DFT results

Sn3GeO8 (Pmmm); rigid-ion Morse (force field); atomic volume: 11 Å3/atom
LaPt₂Ge₂ (I4/mmm, no. 139); HSE06; atomic volume: 20 Å3/atom
AgAlTe₂ (P3m1, no. 156); HSE03; atomic volume: 27 Å3/atom [observed: AgAlTe2 (I-42d): volume 29.31 Å³/atom (diffraction)]
Ag₂InGaSe₄ (I4̄2m, no. 121); SevenNet-l3i5 (machine-learned potential); atomic volume: 27 Å3/atom
Ge (P4₃2₁2, no. 96), -1.5% biaxial strain in the (001) plane; SevenNet-0 (machine-learned potential); atomic volume: 21 Å3/atom [observed: unstrained Ge (P43212): volume 20.45 Å³/atom (diffraction)]
YScInN3 (P3m1), -1.5% biaxial strain in the (10-10) plane; r²SCAN; atomic volume: 13 Å3/atom
Zr6WPt (I4/mmm), -2.4% uniaxial strain along [110]; GAM; atomic volume: 21 Å3/atom
HfCl₂Br₂ (P2/c, no. 13); HSE06+D3; atomic volume: 32 Å3/atom
ScPt₂In (I4̄m2, no. 119); MACE-MPA-0 (machine-learned potential); atomic volume: 18 Å3/atom
MgHgPb2P4 (I-4); HISS+SOC; atomic volume: 26 Å3/atom
Sc₃As₂S (Immm, no. 71); LDA; atomic volume: 18 Å3/atom
La₂EuCaMg₂ (I4/mmm, no. 139); MACE-MPA-0 (machine-learned potential); atomic volume: 35 Å3/atom
BaMgAu₂V₂O₈ (P3̄, no. 147); PBEsol+U; atomic volume: 14 Å3/atom
hexagonal InFeO3 (P63/mmc), at 6 GPa; MACE-MPA-0 (machine-learned potential) (remark: not the ground state); atomic volume: 12 Å3/atom [observed: InFeO3 (P63/mmc) at ambient pressure: volume 11.67 Å³/atom (296 K, diffraction)]
V2Al (I4/mmm); MACE-MPA-0 (machine-learned potential); atomic volume: 14 Å3/atom
SrThI6 (R-3); PET-MAD-S 1.6 (machine-learned potential); atomic volume: 48 Å3/atom